Calculated properties

Compound; Symmetry; System; Functional; Volume per atom [Å^3/atom]; experimental value
alpha-Bi2SeO5; Aem2, No. 39; -; PBE+D3(BJ); 16.1; volume 15.91 Å³/atom (293 K, diffraction)
germanium oxide; P6_3/mmc, No. 194; -; PET-OMat-S (machine-learned potential); 21.2; GeO2 (P42/mnm): volume 9.21 Å³/atom (diffraction)
HgCd2S2Se; P3m1, No. 156; under biaxial strain of -2.4% in the (0001) plane; Stillinger-Weber (force field); 25.0; -
In5P4As; I-4m2, No. 119; under biaxial strain of +0.75% in the (001) plane; DFT (PBE); 27.2; -
Ge3N2; R3m, No. 160; -; PET-OMat-S (machine-learned potential); 14.2; -
Cd3ZnTe2Se2; Amm2, No. 38; under uniaxial strain of -1.2% in the [001] direction; vdW-DF-cx; 29.5; -
CsCl-type VMn; -; under biaxial strain of -3% in the (001) plane; DFT (PBE); 11.4; unstrained VMn (Pm-3m): volume 12.19 Å³/atom (diffraction)
hcp Cu; P63/mmc; -; DFT (PBE); 11.9; Cu (Fm-3m): volume 11.49 Å³/atom (180 K, diffraction)
Sc2InAlN4; Cmmm; -; MACE-MPA-0 (machine-learned potential); 11.2; -
Mn3CdZn2; Cmmm, No. 65; -; MACE-MPA-0 (machine-learned potential); 15.0; -
CdMg4O5; I-4m2, No. 119; under biaxial strain of -1.6% in the (001) plane; DFT (PBEsol); 12.6; -
In2GaSb2As; Imm2, No. 44; -; MACE-MPA-0 (machine-learned potential); 31.8; -
IrCoAl2; P4/mmm, No. 123; under uniaxial strain of -2% in the [110] direction; MACE-MPA-0 (machine-learned potential); 12.6; -
FeCo3; Pmm2, No. 25; under biaxial strain of +0.5% in the (001) plane; CHGNet 0.3.0 (machine-learned potential); 11.0; -
LiTi2Te4; Fd-3m, No. 227; -; MACE-MPA-0 (machine-learned potential); 27.7; -
PdCu5; C2/m; +1.6% biaxial strain in the (010) plane; MEAM (force field); 12.3; -
fluorite zirconium oxide; -; P = 9 GPa; DFT (PBEsol); 10.5; ZrO2 (Fm-3m) at ambient pressure: volume 11.34 Å³/atom (diffraction)
beta-titanium; -; -; r²SCAN+D3(BJ); 16.8; volume 17.68 Å³/atom (298 K, diffraction)
magnesium silicon nitride; R3m, No. 160; under biaxial strain of -1.5% in the (0001) plane; DFT-LDA; 10.3; -
germanium(IV) sulfide; P4_2/nmc, No. 137; -; LDA+SOC; 20.8; GeS2 (I-42d): volume 22.88 Å³/atom (diffraction)
Hf2Zr3VN6; C2; +1.5% uniaxial strain along [010]; MACE-MPA-0 (machine-learned potential); 11.7; -
beta-silicon nitride; P6_3/m, No. 176; under uniaxial strain of +0.8% in the [0001] direction; GFN1-xTB (tight binding); 11.4; unstrained Si3N4 (P63/m): volume 10.39 Å³/atom (150 K, diffraction)
TaNbS8; P422, No. 89; -; DFT (PBE); 19.0; -
TaNb5N6; Cm, No. 8; under biaxial strain of +1.5% in the (001) plane; PET-OMAD-S (machine-learned potential); 10.7; -